{"formula": "rhombohedral CuSn₂As₂", "sg": "R3̄m, no. 166", "xc": "rev-vdW-DF2", "E_f [eV/atom]": 0.03}
{"formula": "cubic Ca₃InSbTe₃", "sg": "Pm3̄m, no. 221", "xc": "r2SCAN+rVV10", "E_f [eV/atom]": -1.23}
{"formula": "hexagonal Cu₃(BO₃)₂", "sg": "P6̄2m, no. 189", "xc": "r2SCAN+U", "E_f [eV/atom]": -1.55}
{"formula": "LaVP2", "sg": "Pcca", "xc": "r2SCAN+rVV10", "E_f [eV/atom]": -1.29}
{"formula": "tetragonal Rh₂NbAl", "sg": "P4/mmm, no. 123", "xc": "r2SCAN", "E_f [eV/atom]": -0.84}
{"formula": "triclinic YNbPd₂Se₅", "sg": "P1̄, no. 2", "xc": "r2SCAN+rVV10", "E_f [eV/atom]": -0.99}
{"formula": "CaIr2O5", "sg": "Pm", "xc": "r2SCAN", "E_f [eV/atom]": -1.45}
{"formula": "orthorhombic Mn₂CoSi₃", "sg": "P2₁2₁2₁, no. 19", "xc": "r2SCAN", "E_f [eV/atom]": -0.35}
{"formula": "triclinic Cu₂FeAlO₅", "sg": "P1̄, no. 2", "xc": "r2SCAN+U", "E_f [eV/atom]": -1.72}
{"formula": "orthorhombic YRhTiO₅", "sg": "Pbam, no. 55", "xc": "r2SCAN", "E_f [eV/atom]": -2.78}
{"formula": "orthorhombic NiRuCuZn₃", "sg": "Amm2, no. 38", "xc": "r2SCAN", "E_f [eV/atom]": -0.13}
{"formula": "orthorhombic Fe₃O₄", "sg": "Pmma, no. 51", "xc": "r2SCAN+U", "E_f [eV/atom]": -1.61, "experiment": "Fe3O4 (Fd-3m): formation enthalpy = -1120 kJ/mol (298 K, thermochemical tables)"}
{"formula": "orthorhombic BaMoS₃", "sg": "Pnma, no. 62", "xc": "r2SCAN", "E_f [eV/atom]": -1.43}
{"formula": "trigonal Cu₅Si₃", "sg": "P3̄, no. 147", "xc": "r2SCAN", "E_f [eV/atom]": -0.03}
{"formula": "orthorhombic Cr₂Bi₃", "sg": "Immm, no. 71", "xc": "r2SCAN+rVV10", "E_f [eV/atom]": 0.21}
{"formula": "tetragonal RuV₂O₆", "sg": "P4₂/mnm, no. 136", "xc": "r2SCAN+U", "E_f [eV/atom]": -2.05}
{"formula": "cubic LiNiGa₂", "sg": "Fm3̄m, no. 225", "xc": "r2SCAN", "E_f [eV/atom]": -0.38}
{"formula": "monoclinic WO(BO₃)", "sg": "C2/m, no. 12", "xc": "r2SCAN+U", "E_f [eV/atom]": -2.26}
{"formula": "tetragonal Ag₃Sb", "sg": "I4/mmm, no. 139", "xc": "r2SCAN+rVV10", "E_f [eV/atom]": 0.06, "experiment": "Ag3Sb (phase not stated): formation enthalpy = -23 kJ/mol (298 K)"}
{"formula": "Y2Zn2TaN5", "sg": "C2/m", "xc": "r2SCAN", "E_f [eV/atom]": -1.08}
{"formula": "orthorhombic MnFe₅B₃", "sg": "Cmcm, no. 63", "xc": "r2SCAN", "E_f [eV/atom]": -0.24}
{"formula": "cubic HfN₂", "sg": "Pa3̄, no. 205", "xc": "r2SCAN", "E_f [eV/atom]": -0.95}
{"formula": "tetragonal YRh₂Pt₅Al₄", "sg": "I4/mmm, no. 139", "xc": "r2SCAN", "E_f [eV/atom]": -1.14}
{"formula": "monoclinic Pt₉SiP₂₀", "sg": "P2₁/c, no. 14", "xc": "r2SCAN+rVV10", "E_f [eV/atom]": -0.73}